With PET-MAD-S 1.6 (machine-learned potential), we obtain for BeCu2SiS4 (I-42m) ((100)-plane biaxial strain: +2%) a volume of 16.8 A^3/atom.
With LAK, we obtain for Mn2N (P63/mmc) (at 6 GPa) a DOS within ~0.2 eV of EF of 0.854 states/eV per atom.
With PBEsol+SOC, we obtain for V4C2AsSe (P-6m2) a DOS within ~0.2 eV of EF of 0.701 states/eV per atom.
With PET-OMAD-S (machine-learned potential), we obtain for MgHg3S4 (P-43m) a polycrystalline longitudinal sound velocity of 3.511 km/s, a vt (polycrystal) of 1.565 km/s and a Debye temperature from elastic constants of 180.9 K.
Calculations on Ca3AlGaAs4 (C2) with r2SCAN yield a CBM effective mass of 0.42 m0.
Calculations on Sr2Cu2CdO2Se2 (I4/mmm) with r2SCAN yield a formation energy per atom of -1.48 eV atom⁻¹.
With GAM, we obtain for BeCd3TeS3 (R3m) a Voigt–Reuss–Hill shear modulus of 21.07 GPa, an isotropic Young's modulus in the Voigt–Reuss–Hill (VRH) scheme of 55.04 GPa, an elastic constant C11 of 77.80 GPa, an elastic constant C12 of 32.84 GPa and an elastic constant C13 of 29.81 GPa.
Calculations on WPd2Ag (P4/mmm) with r2SCAN (remark: without LO-TO splitting) yield an ω_max(Γ) of 209 cm^-1.
With GLLB-SC, we obtain for γ-gallium selenide (R3m) (under +1.5% shear between [11-20] and [1-100]) a calculated minimum direct band gap of 1.834 eV. In experiments on unstrained GaSe (R3m), the band gap is 2.01 eV (295 K, photoluminescence peak).
With HSE06, we obtain for Ta2PtPd (Cmmm) ((001)-plane biaxial strain: +1%) (remark: without LO-TO splitting) an ω_max(Γ) of 198 cm^-1.
Calculations on MgY2Co2 (Immm) (at 1.5 gigapascals) with PET-OMat-S (machine-learned potential) yield a volume of 19.3 A^3/atom.
With r2SCAN, we obtain for In5GaAs2P4 (C2) a lowest q = 0 optical phonon frequency ν_opt (minus sign if imaginary) of 61.96 cm^-1.
Calculations on InGa3As4 (I-42m) (at 1.5 GPa) with CHGNet 0.3.0 (machine-learned potential) yield a volume of 24.3 A^3/atom.
With HLE17, we obtain for RbNa2TeF (P4/mmm) a hole effective mass (harmonic mean over directions) of 0.918 m0.
With PET-OMAD-S (machine-learned potential), we obtain for Pb2Cd3STe4 (R3m) (remark: without LO-TO splitting) an ω_max(Γ) of 244 cm^-1.
With SevenNet-0 (machine-learned potential), we obtain for CsAgTe (P63/mmc) a bulk modulus of 17 GPa.